DFT results

We ran DFT (r2SCAN) on Ce2O4Sr [Cc] (remark: the magnetic order is undecided) and found that its largest atomic magnetic moment is 0.93 μB, its volume magnetization μ_0M is 0.22 T and its energy of the lowest non-ferromagnetic order relative to the ferromagnetic state is 1 meV per magnetic atom. When CoFeN [P4mm] is calculated with DFT (r2SCAN) (remark: the magnetic order is undecided), the largest atomic magnetic moment is 2.83 μB, the volume magnetization μ_0M is 0.00 T, the absolute spin polarisation at the Fermi level is 0.00 % and the energy of the lowest non-ferromagnetic order relative to the ferromagnetic state is -4 meV per magnetic atom. When La2LiO6Ru (P21/c) is measured, the ordered moment is 2.2 μB (powder, for Ru, neutron diffraction). When double perovskite La2LiO6Ru is calculated with hybrid DFT (HSE06), the largest atomic magnetic moment is 1.62 μB, the volume magnetization μ_0M is 0.00 T and the energy of the lowest non-ferromagnetic order relative to the ferromagnetic state is -9 meV per magnetic atom. When LaN3PaTi [Imm2] is calculated with DFT (r2SCAN) (remark: the magnetic order is undecided), the largest atomic magnetic moment is 0.20 μB, the volume magnetization μ_0M is 0.07 T, the absolute spin polarisation at the Fermi level is 20 % and the energy of the lowest non-ferromagnetic order relative to the ferromagnetic state is 2 meV per magnetic atom. We ran r2SCAN+U on Ni6SiO8 [Fm-3m] and found that its largest atomic magnetic moment is 1.66 μB, its volume magnetization μ_0M is 0.00 T and its energy of the lowest non-ferromagnetic order relative to the ferromagnetic state is -96.2 meV per magnetic atom. When Mg3NaO16SiTi7 [P1] is calculated with r2SCAN+U, the largest atomic magnetic moment is 0.68 μB, the volume magnetization μ_0M is 0.00 T and the energy of the lowest non-ferromagnetic order relative to the ferromagnetic state is -10 meV per magnetic atom. We ran DFT (r2SCAN) on CoGaLa [C2/m] (remark: the magnetic order is undecided) and found that its largest atomic magnetic moment is 0.20 μB, its volume magnetization μ_0M is 0.00 T, its absolute spin polarisation at the Fermi level is 0.00 % and its energy of the lowest non-ferromagnetic order relative to the ferromagnetic state is -1 meV per magnetic atom. When NiO2Pt [R-3m] is calculated with DFT (r2SCAN), the largest atomic magnetic moment is 1.11 μB, the volume magnetization μ_0M is 0.28 T, the absolute spin polarisation at the Fermi level is 79 % and the energy of the lowest non-ferromagnetic order relative to the ferromagnetic state is 25 meV per magnetic atom.